Computed values

MnFeCoNi5 (space group Amm2) by PBEsol+DMFT -> calculated band gap 0.00 eV
InTaP2O8 (space group C2/m) by r2SCANh -> calculated band gap 3.80 eV
InSc2Al4N7 (space group R3m), ε_biax = -1% in the (0001) plane by HSE06 hybrid DFT -> calculated band gap 2.64 eV
Nb4Mn (space group I4/m), in the V4Mn lattice by WC -> calculated band gap 0.00 eV
Sc2CoAs (space group Amm2), +1.2% biaxial strain in the (010) plane by WC -> calculated band gap 0.00 eV
PtCu3Al3 (space group R3m) by HSE06 hybrid DFT -> calculated band gap 0.00 eV
CdMn3Se2Te2 (space group R3m) by HSE06 hybrid DFT (remark: not the ground state) -> calculated band gap 0.92 eV
HfNiSiAs (space group P4/nmm) by SOGGA -> calculated band gap 0.00 eV
ZnGa3 (space group P4/mmm) by HSE06 hybrid DFT -> calculated band gap 0.00 eV
Sb2SSe2 (space group P-3m1) by HSE12 -> calculated band gap 0.52 eV [measured: Sb2SSe2 (alloy, Pnma): band gap = 1.25 eV (nanostructure, optical absorption)]
In2Sn (space group Fm-3m) by HSE06 hybrid DFT -> calculated band gap 0.00 eV
GaBN2 (space group P-6m2), under 4 GPa pressure by TASK -> calculated band gap 1.85 eV
CoPd3Au2Sn8 (space group Pm) by HSE06 hybrid DFT -> calculated band gap 0.00 eV
ZrTiSe2H2Br2 (space group R3m), ε_biax = -2.25% in the (0001) plane, all other strains zero by r2SCAN+D3(BJ) -> calculated band gap 1.41 eV
hexagonal La2O3 (space group P-3m1), +1.8% shear strain between [11-20] and [1-100] by HSE06 hybrid DFT -> calculated band gap 5.29 eV [measured: unstrained La2O3 (P-3m1): band gap = 6.0 eV (indirect, approximate)]
Pd2Si5GeP4 (space group P1), uniaxial strain ε = -3% along [010] by WC (remark: doubtful: the gap is so narrow that the bands may be crossed or inverted) -> calculated band gap 0.04 eV
VCu (space group P4/mmm), on the lattice of VPt by HSE06 hybrid DFT -> calculated band gap 0.00 eV
AuAgCl6 (space group P312), under 1.5 GPa pressure by HSE06 hybrid DFT -> calculated band gap 1.09 eV
Cu2MnSiS3Se (space group Cm), at 2.5 GPa by r2SCAN0 -> calculated band gap 3.46 eV
HfGa2F8 (space group C2/m) by GW (G0W0@r2SCAN) -> calculated band gap 7.27 eV
Fe3IrSi4 (space group R3) by HSE06 hybrid DFT -> calculated band gap 0.00 eV
ordered InAs0.2Sb0.8 (space group R-3m), under 6 GPa pressure by r2SCAN meta-GGA -> calculated band gap 0.00 eV
ZrTiPd2Si2 (space group R3m), ε_biax = +0.8% in the (11-20) plane by DD-r2SCANH -> calculated band gap 0.98 eV
TiAl5TaMn2 (space group Cm) by DFT (PBEsol) -> calculated band gap 0.00 eV